Computed values

| compound | space group | lab value | functional | result |
|---|---|---|---|---|
| C12H16N6O10 | P-1 | - | r2SCAN+rVV10 | band gap pressure coefficient -16.4 meV/GPa; theoretical band gap volume deformation potential 0.38 eV; B 23.1 GPa |
| K2Ce(PO4)2 | I4_1/amd, No. 141 | K2Ce(PO4)2 (monoclinic, P21/c): bulk modulus 52 GPa (high-pressure powder XRD) | r2SCAN | band gap pressure coefficient 49.6 meV/GPa; theoretical band gap volume deformation potential -3.64 eV; theoretical logarithmic volume derivative of the minimum direct bandgap -3.66 eV; B 73.3 GPa |
| C6H18Cl2N18NiO4 | P3, No. 143 | - | r2SCAN+rVV10 | band gap pressure coefficient -11.5 meV/GPa; theoretical band gap volume deformation potential 0.27 eV; theoretical logarithmic volume derivative of the minimum direct bandgap -0.73 eV; B 23.9 GPa |
| C13H16N2O3 | P-1, No. 2 | - | r2SCAN+rVV10 | band gap pressure coefficient -88.7 meV/GPa; theoretical band gap volume deformation potential 1.30 eV; theoretical logarithmic volume derivative of the minimum direct bandgap 0.90 eV; B 14.6 GPa |
| In3O2F5 | Pnma, No. 62 | - | r2SCAN | band gap pressure coefficient 42.0 meV/GPa; theoretical band gap volume deformation potential -5.09 eV; theoretical logarithmic volume derivative of the minimum direct bandgap -5.18 eV; B 121 GPa |
| Sr6NbO8 | Fm-3m | - | r2SCAN | band gap pressure coefficient -15.2 meV/GPa; theoretical band gap volume deformation potential 1.43 eV; theoretical logarithmic volume derivative of the minimum direct bandgap 0.81 eV; d(log moment)/d(log volume) 0.18; B 93.7 GPa |
| Na2PdCl4 | P4/ncc, No. 130 | - | r2SCAN | band gap pressure coefficient -56.4 meV/GPa; theoretical band gap volume deformation potential 1.09 eV; theoretical logarithmic volume derivative of the minimum direct bandgap 1.09 eV; B 19.3 GPa |
| SrNb2S4 | Pbcm | - | r2SCAN | band gap pressure coefficient 13.7 meV/GPa; theoretical band gap volume deformation potential -1.13 eV; B 83.0 GPa |